First-principles data

Formula; Symmetry; Case; Method; Remark; Result; experiment
CdS3Se2Zn4(100); I-4m2; 7.8 Å thick film; r2SCAN meta-GGA; -; electron affinity (EA) 3.68 eV; -
t-hafnium(IV) oxide(101); -; 14.6 Å thick film; GGA-PBEsol; -; electron affinity (EA) 2.65 eV; HfO2 (phase not stated): electron affinity = 2.7 eV
Au4CuGa2; Pbam; -; HSEsol; -; calculated bandgap 0.00 eV; -
AgCa2Cu3Sn4; P-4m2; V_Ca^{0}, 30 atoms per supercell, pure elements as reference; r2SCAN meta-GGA; doubtful; ΔEf 3.26 eV; -
PtAu3; P-6m2; (11-20) surface, 5.6 Å film; EAM (force field); -; γ_surf 0.72 J/m²; -
Rb2GeBr2I2; I4/mmm; -; r2SCAN meta-GGA; -; harmonic mean of the directional hole effective masses 0.176 m_e; -
HfNiSi2; P4/nmm; Ag substituting for Ni, 1 in 8; r2SCAN meta-GGA; -; ΔE_sub 2.24 eV; -
HfS2Cl2; -; sheet; HSE06 hybrid DFT; -; "lattice parameter along the a axis 6.399 Å; length of lattice vector b 11.75 Å; height difference Δz between the highest and lowest atoms 3.939 Å"; -
AlAu3Pd; C2/m; Au_i^{0}, 30-atom simulation cell; OFR2; -; electronic DOS in a window of about ±0.4 eV centered on the Fermi energy 0.303 states/eV per atom; -
Ga8RhSc2; Cmmm; V_Ga^{0} (site 2 of 3), 33-atom simulation cell; r2SCAN-L; -; electronic DOS in a window of about ±0.4 eV centered on the Fermi energy 0.347 states/eV per atom; -
Ni4Cu5; I4/mmm; -; r2SCAN meta-GGA; -; average volume per atom 11.0 A^3/atom; -
Ca3LaZn8; P3; neutral Zn vacancy (site 3 of 4), 36-atom cell; HSE06 hybrid DFT; -; electronic DOS in a window of about ±0.4 eV centered on the Fermi energy 0.400 states/eV per atom; -
C4Sc2Zr3; C2/m; Nb_Zr (6-fold site), substitution level 1/9; DFT-LDA; -; electronic DOS in a window of about ±0.4 eV centered on the Fermi energy 0.383 states/eV per atom; -
CaPbZn; -; (10-10)-oriented film, thickness t ≈ 12 Å; GGA-PBEsol; -; electronic DOS in a window of about ±0.2 eV centered on the Fermi energy 0.436 states/eV per atom; -
PbTiO3 (lead(II) titanate); C2/m; (010)-oriented surface, 7.6 Å thick film; HSE06 hybrid DFT; -; calculated minimum direct band gap 3.745 eV; -
CdZn7S8; Pm; Hg substituting for Zn (site 4 of 7), 1 in 14; r2SCAN meta-GGA; -; ΔE_sub 1.69 eV; -
W3VS5Se3; Pm; neutral Se vacancy (site 1 of 3), 24-atom cell, from the pure elements; rVV10; -; ΔEf 2.76 eV; -
Au3In2Pd; C2/m; -; r2SCAN meta-GGA; -; electronic DOS in a window of about ±0.4 eV centered on the Fermi energy 0.297 states/eV per atom; -
CoTi(001); Cmcm; 7.9 Å thick film; r2SCAN meta-GGA; -; γ_surf 2.48 J/m²; -
SSe2Sr3; P-3m1; -; PET-OMat-S+D3(BJ) (machine-learned potential); -; average volume per atom 29.0 A^3/atom; -
AlHfPt; P-62m; -; HSE06 hybrid DFT; -; electronic DOS in a window of about ±0.4 eV centered on the Fermi energy 0.234 states/eV per atom; -
GaLaPd2(11-20); R-3m; 6.6 Å thick film; GGA-PBEsol; -; electronic DOS in a window of about ±0.2 eV centered on the Fermi energy 0.596 states/eV per atom; -
BaPdSb2Zn; P4/nmm; -; PET-MAD-S 1.6 (machine-learned potential); -; lowest ω_opt(Γ) (< 0 if imaginary) 52.18 cm^-1; -
IrBiP; P21/c; -; GGA-PBEsol; doubtful: the gap is so narrow that the bands may be crossed or inverted; calculated bandgap 0.07 eV; -
hexagonal niobium diboride; -; V_B^{0}, niobium-rich, 24 atoms/cell; AM05; doubtful: it includes the strain energy of another functional's geometry; ΔEf -0.48 eV; -
La2NiSn4(010); Amm2; 9.0 Å thick film; HSE06 hybrid DFT; -; electronic DOS in a window of about ±0.2 eV centered on the Fermi energy 0.528 states/eV per atom; -
Pd6CuZn2; Fmmm; neutral Zn vacancy, 27-atom cell; r2SCAN meta-GGA; -; electronic DOS in a window of about ±0.4 eV centered on the Fermi energy 0.720 states/eV per atom; -
InMg2PtSr; I4mm; Mg_Pt^{0}, 25 atoms per supercell, pure elements as reference; WC; doubtful: it includes the strain energy of another functional's geometry; ΔEf 2.11 eV; -
ZrMo2VS8; Pmm2; Cl substituting for S (next to 2 Mo and 1 V), 1 in 16; rVV10; -; ΔE_sub -0.44 eV; -
BaSb2Zn2(100); P4/nmm; 12.6 Å thick film; HSE06 hybrid DFT; doubtful; electronic DOS in a window of about ±0.2 eV centered on the Fermi energy 0.292 states/eV per atom; -
tetragonal rutile tin(IV) oxide; -; -; DD-RSH-CAM; -; "calculated largest eigenvalue gap in the neighborhood of the Fermi level 3.966 eV; calculated HOMO-LUMO gap 3.966 eV"; band gap = 3.8 eV (rutile, powder, UV-vis-NIR diffuse reflectance)
CoLaSr; Cmcm; -; r2SCAN meta-GGA; -; electronic DOS in a window of about ±0.2 eV centered on the Fermi energy 1.066 states/eV per atom; -